Calculated properties

| compound | symmetry | system | functional | remark | result | experiment |
|---|---|---|---|---|---|---|
| rhombohedral BiOF | R-3m | on the lattice of ErOF | r2SCAN meta-GGA | - | softest optical mode frequency at q = 0 (negative if unstable) 79.18 cm^-1 | - |
| chalcopyrite MgSiAs2 | I-42d | +1.5% biaxial strain in the (001) plane | HSE06 hybrid DFT | - | theoretical minimum vertical band gap 1.679 eV; E(ε) − E(0) 2.399 meV per atom; avg. in-plane stress (+ = tension) 1.080 GPa | unstrained MgSiAs2 (I-42d): band gap = 1.83 eV |
| Zn5Pb | R32 | on the lattice of Ni5Pb | HSE06 hybrid DFT | - | theoretical electronic band gap 0.00 eV | - |
| tetragonal CuPS3 | P4_2/mnm | at 6 GPa | GGA-PBEsol | doubtful | one-third of the trace of the high-frequency dielectric tensor 9.367; static refractive index n(0) averaged over directions 3.061 | - |